Computed values

Task: estimate the HSE03 result for FePd2Ni6 [C2/m].
Answer: computed Eg 0.00 eV

Task: estimate the vdW-DF2 result for Pt5Cu3 [R-3m].
Answer: computed Eg 0.00 eV

Q: What does HISS give for a (11-20) film of RhCo3Pt (around 8 angstroms thick, outermost rhodium swapped out for iridium)?
A: The computed Eg is 0.00 eV.

Q: What does HSE06 hybrid DFT give for Rb4IBr3F4 [Amm2]?
A: The computed Eg is 3.31 eV.

Q: What does DFT (PBEsol) give for a RuH(1 1 0) slab [Fm-3m] (8.4 Å thin film)?
A: The computed Eg is 0.00 eV.

Task: estimate the PBEsol+D3(BJ) result for CaAu2Al [R-3m].
Answer: computed Eg 0.00 eV

Task: estimate the TASK result for Cs2LiSb [Cmcm].
Answer: computed Eg 2.60 eV

Q: What does DFT (PBEsol) give for a HfZr2N(11-20) slab [R-3m] (8.0 Å thin film)?
A: The computed Eg is 0.00 eV.

Task: estimate the rVV10 result for a sheet of ZrPtSSe3 [Pm] (1 layer).
Answer: computed Eg 0.62 eV

Q: What does r²SCAN+SOC give for ScTi4Ir5 [P4/mmm]?
A: The computed Eg is 0.00 eV.

Task: estimate the r²SCAN+rVV10 result for Hf2N2O [P21/m].
Answer: computed Eg 1.53 eV

Task: estimate the HSE06 hybrid DFT result for ZnAlGaSe2S2 [P222].
Answer: computed Eg 2.81 eV

Task: estimate the HSE06 hybrid DFT result for Ti3Nb2Al2 [R-3m].
Answer: computed Eg 0.00 eV

Q: What does HSE06 hybrid DFT give for the (100) surface of CaRh2Al2 [P4/mbm] (3.7 Å film)?
A: The computed Eg is 0.00 eV.

Task: estimate the HSE06 hybrid DFT result for Mg2ZnHgF4 [P2/m].
Answer: computed Eg 0.00 eV

Q: What does r²SCAN+rVV10 give for a sheet of CdSn2O2Br2 [C2/m] (3L)?
A: The computed Eg is 2.39 eV.

Q: What does r²SCAN+SOC give for the (11-20) surface of Y3AuZn2 [P-3m1] (12.5 Å film)?
A: The computed Eg is 0.00 eV.

Q: What does EV93 give for a (100) film of CaPd4In2 (thickness t ≈ 8 Å (ordered-cell indices), Ga substitution at the outermost In sites)?
A: The computed Eg is 0.00 eV.

Task: estimate the DFT (PBEsol) result for Ti3Se4 [C2/m].
Answer: computed Eg 0.00 eV
Measurements on it find a band gap of 0 eV (metallic, no gap).

Q: What does r²SCAN+D3(BJ)-ATM give for a Rb2PdO2(0 1 0) slab [Immm] (12.3 Å thin film)?
A: The computed Eg is 1.10 eV.

Task: estimate the HSE06 hybrid DFT result for an IrPTe(0 1 0) slab [Pmn21] (4.9 Å thin film).
Answer: computed Eg 0.00 eV

Q: What does HSE12 give for IrRh2Al3 [P4/mmm]?
A: The computed Eg is 0.00 eV.

Q: What does HSE06 hybrid DFT give for a Nb3W(0001) slab [R-3m] (3.7 Å thin film)?
A: The computed Eg is 0.00 eV.

Q: What does HSE06 hybrid DFT give for a Ti4Mo3(10-11) slab [R-3m] (11.3 Å thin film)?
A: The computed Eg is 0.00 eV.